With DFT (LDA), we obtain for Co1 Ir1 Si1 (P4/nmm) (remark: doubtful: it includes the strain energy of another functional's geometry) a formation energy of -0.45 eV/atom.
With DFT-PBEsol, we obtain for americium(III) oxychloride (AmOCl) (P4/nmm) a cell volume per atom of 17.2 Å^3/atom. As measured, it has a volume of 18.08 Å³/atom (diffraction).
With HSE06+D3, we obtain for Al2 Cl2 S1 Se1 (Pm) a nearest-neighbor distance averaged over Cl atoms of 2.078 Å.
With DFT-r2SCAN, we obtain for As2 Cr1 Mn1 (Pmn21) a computed band gap of 0.00 eV.
Calculations on Be1 Ca1 H1 Sb1 (P3m1) with PET-MAD-S 1.6 (machine-learned potential) yield a formation energy of -0.67 eV/atom.
With DFT-r2SCAN, we obtain for SrHgBi (P63mc) (remark: doubtful) a mean density of states in a window of roughly ±0.4 eV centred on EF of 0.399 states/eV per atom and a maximum zone-centre vibrational frequency of the computational cell of 121.9 cm⁻¹.
With AM05, we obtain for cobalt monosilicide (CoSi) (Pmmn) a mean density of states in a window of roughly ±0.4 eV centred on EF of 0.707 states/eV per atom, a spin polarization near EF of -0.66 % and a largest on-site spin moment of 0.358 μB.
With DFT-HSE06, we obtain for Al1 Ga1 Pd2 (P4/mmm) (1 + 1 superlattice) a formation energy of -0.90 eV/atom.
Calculations on Ga3 Mg2 Rh2 (C2/m) with DFT-r2SCAN yield a crystal density of 6.644 g cm⁻³, an average nearest-neighbor distance ⟨dNN⟩ of 2.553 Å, a length of lattice vector b of 3.799 Å, a β (conventional cell) of 110.9 degrees and a mean separation ⟨d⟩ between rhodium and its 10 closest neighbors of 2.681 Å.
With DFT-HSE06, we obtain for BaIrS2 (Cmcm) a formation energy of -1.25 eV/atom.
Calculations on Ta1 Ti1 W2 (Pmma) (2 + 2 superlattice) with EAM (force field) yield a cell volume per atom of 16.7 Å^3/atom.
With DFT-HSE06, we obtain for In1 Mg1 Zr2 (P4/mmm) a mean density of states in a window of roughly ±0.4 eV centred on EF of 0.672 states/eV per atom.
With DFT-PBEsol, we obtain for ZrRu2SiGe (Pmmn) (2 + 2 superlattice) a formation energy of -0.64 eV/atom.
Calculations on Cu2 S1 Sn1 Te2 (Imm2) with DFT-r2SCAN yield a crystal density of 5.758 g cm⁻³, an average nearest-neighbor distance ⟨dNN⟩ of 2.424 Å, a lattice parameter along the a axis of 4.256 Å, a length of lattice vector b of 12.57 Å, a lattice parameter c of 5.745 Å and a mean separation ⟨d⟩ between tin and its 4 closest neighbors of 2.687 Å.
With PBEsol+D3, we obtain for Hg3 S2 Se1 (Cc) (remark: doubtful: it includes the strain energy of another functional's geometry) a formation energy of -0.22 eV/atom.
With PBEsol+DMFT, we obtain for B11 TiAg (P4/nmm) a computed band gap of 0.00 eV.
With DFT-HSE06, we obtain for Rh2BiSbS2 (P21) (2 + 2 superlattice) a mean separation ⟨d⟩ between antimony and its 4 closest neighbors of 2.566 Å and a mean separation ⟨d⟩ between bismuth and its 4 closest neighbors of 2.630 Å.
With OFR2, we obtain for B2 In1 (P6/mmm) a cell volume per atom of 11.9 Å^3/atom.
With BLYP, we obtain for Ag1 Mo1 Ru4 Ti2 (P4/mmm) (remark: doubtful: it includes the strain energy of another functional's geometry) a formation energy of -0.18 eV/atom.
Calculations on MnWO4 (P2/c) with DFT-HSE06 (remark: not the ground state) yield a magnetic moment per atom of 0.83 Bohr magnetons per atom.
With PET-OMAD-S (machine-learned potential), we obtain for As1 Bi1 In1 P1 (R3m) (1 + 1 superlattice) an elastic modulus C44 of 32.53 GPa, a maximum zone-centre vibrational frequency of the computational cell of 209.4 cm⁻¹, an isotropic Poisson ratio (VRH) of 0.322, a polycrystalline longitudinal sound velocity of 3.537 km/s, a vt (polycrystal) of 1.813 km/s and a Debye temperature (elastic) of 211.2 K.
With DFT-PBEsol, we obtain for CaRhSi (P4/nmm) a mean density of states in a window of roughly ±0.4 eV centred on EF of 0.507 states/eV per atom.
Calculations on Eu2HFCl2 (P-4m2) (1 + 1 superlattice) with DFT-PBEsol yield a magnetic moment per atom of 2.33 Bohr magnetons per atom.
Calculations on Te1 Ti3 (Cmcm) with DFT (LDA) yield a mean density of states in a window of roughly ±0.4 eV centred on EF of 1.063 states/eV per atom.